TaCuAl2 [P4/mmm] by LAK → electronic density of states near the Fermi level (within about 0.2 eV) 0.241 states/eV per atom, average Fermi velocity 6.823 10⁵ m/s
Pt$_{5}$Ti [Cmmm], using the TiRu$_{5}$ cell parameters by HSE06 → computed bandgap 0.0 eV
Ga$_{2}$VTa [Amm2], under biaxial strain of -0.8% in the (001) plane by HSE06 → computed bandgap 0.0 eV
NaRbI$_{2}$O$_{6}$ [Pm] by HSE12s → average volume per atom 19 Å^3/atom
ReSi [P2$_{1}$3] by LDA (remark: without LO-TO splitting) → ω$_{max}$(Γ) 453 1/cm
B2 InPd, under uniaxial strain of +0.8% in the [110] direction by HSE06 → computed bandgap 0.0 eV [measured: unstrained InPd (B2, Pm-3m): band gap 0 eV (a metal, no gap)]
N3Cl [Cmc21] by GW (G0W0@PBE) → computed direct gap E$_{g}$,dir 5.955 eV
VCl$_{3}$ [R-3c] by LDA → ΔE$_{f}$ -1.5 eV/atom [measured: VCl3 (R-3): formation enthalpy -580.8 kJ/mol (298 K, standard value quoted from the CRC Handbook)]
HfLi$_{2}$Cl$_{6}$ [P-31m] by DD-r2SCANH → computed direct gap E$_{g}$,dir 7.445 eV
AlAgZr$_{2}$ [Cmmm] by HSE03 → computed bandgap 0.0 eV
Os$_{4}$YLa [F-43m] by PBEsol → electronic density of states near the Fermi level (within about 0.2 eV) 1.145 states/eV per atom, shear modulus (VRH average) 12.50 GPa, Hill-averaged Young's modulus 36.78 GPa, c$_{11}$ 214.8 GPa, c$_{12}$ 210.8 GPa, c$_{44}$ 32.63 GPa
SnZn$_{2}$GeN$_{4}$ [I-4] by PET-OMat-S+D3(BJ) (machine-learned potential) → ΔE$_{f}$ -0.2 eV/atom
InNbZr$_{2}$ [P4/mmm] by PBEsol → cell length a 3.517 angstrom, lattice constant c 6.652 angstrom, calculated density 7.876 g/cc, average nearest-neighbor distance 2.963 angstrom
Al$_{2}$Ga$_{3}$N$_{4}$P [Cm], under biaxial strain of -1% in the (010) plane by HSE06 → computed bandgap 1.5 eV
double perovskite TaLaCa$_{2}$O$_{6}$ by PBEsol → ΔE$_{f}$ -3.2 eV/atom
Zn$_{3}$Ca$_{2}$SrBa$_{6}$ [Cmm2] by PBEsol (remark: doubtful: it relaxed to a cell whose proportions differ from the given one's by over 8%) → incompressibility 15 GPa
ordered Ga$_{0.2}$Al$_{0.8}$P [I-4] by PBEsol → c$_{13}$ 65.25 GPa, c$_{33}$ 129.2 GPa, c$_{44}$ 60.69 GPa, Poisson's ratio (Voigt–Reuss–Hill average) 0.271, H$_{V}$ (empirical estimate) 7.084 GPa, polycrystalline longitudinal sound velocity 7.422 km/s
InCuBa$_{2}$ [Fm-3m] by LDA → electronic density of states near the Fermi level (within about 0.2 eV) 0.834 states/eV per atom, average Fermi velocity 4.231 10⁵ m/s
InGa$_{2}$AsSb$_{2}$ [Imm2], under uniaxial strain of +4.5% in the [001] direction by PBEsol → lowest optical-branch frequency at the BZ center (negative for an imaginary mode) 42.99 1/cm
MnK$_{2}$Cl$_{4}$Br$_{2}$ [I4/mmm], under biaxial strain of -1.2% in the (001) plane by EV93 → maximum atom-resolved spin moment 3.014 μ_B
NiTaTi$_{2}$ [P4/mmm] by PBEsol (remark: doubtful: it relaxed to a cell whose proportions differ from the given one's by over 8%) → lowest optical-branch frequency at the BZ center (negative for an imaginary mode) 120.0 1/cm
RbAgZnS2 [C2/c] by MS0 (remark: doubtful: it includes the strain energy of another functional's geometry) → ΔE$_{f}$ -0.7 eV/atom
Hg$_{2}$Cd$_{2}$SSe$_{3}$ [P3m1] by MACE-MPA-0 (machine-learned potential) (remark: without LO-TO splitting) → ω$_{max}$(Γ) 242 1/cm
Ge$_{2}$TiCl$_{8}$ [C2/m] by LDA (remark: without LO-TO splitting) → ω$_{max}$(Γ) 344 1/cm
Ir$_{3}$NiSc$_{4}$ [I4/mmm] by PET-OMat-S (machine-learned potential) → lowest optical-branch frequency at the BZ center (negative for an imaginary mode) 104.0 1/cm
GaAuHf [F-43m] by r2SCAN → cell length a 6.213 angstrom, calculated density 12.33 g/cc, average nearest-neighbor distance 2.690 angstrom
InV$_{2}$Hf$_{3}$ [Cmmm] by HSE06 → average volume per atom 20 Å^3/atom
Al$_{4}$FeMn$_{3}$ [P4/mmm] by PBEsol → average volume per atom 12 Å^3/atom
SnCdAg$_{2}$S$_{4}$ [Pm], under uniaxial strain of +3% in the [100] direction by PBEsol (remark: without LO-TO splitting) → ω$_{max}$(Γ) 337 1/cm
eta-Ti$_{3}$N$_{2}$ [R-3m] by r2SCAN → electronic density of states near the Fermi level (within about 0.2 eV) 0.408 states/eV per atom
AlBN2 [P-4m2], +2% biaxial strain in the (001) plane by PET-OMAD-S (machine-learned potential) → average κ$_{L}$ at 300 K 89.05 W m⁻¹ K⁻¹, κ$_{lat}$ ⊥ c at 300 K 103.5 W m⁻¹ K⁻¹, lattice thermal conductivity parallel to c (300 K) 60.15 W m⁻¹ K⁻¹, mean κ$_{lat}$ of the monoisotopic crystal at T = 300 K 91.31 W m⁻¹ K⁻¹
Cu$_{2}$NaAsTe$_{4}$ [I-42m] by PBEsol (remark: without LO-TO splitting) → ω$_{max}$(Γ) 202 1/cm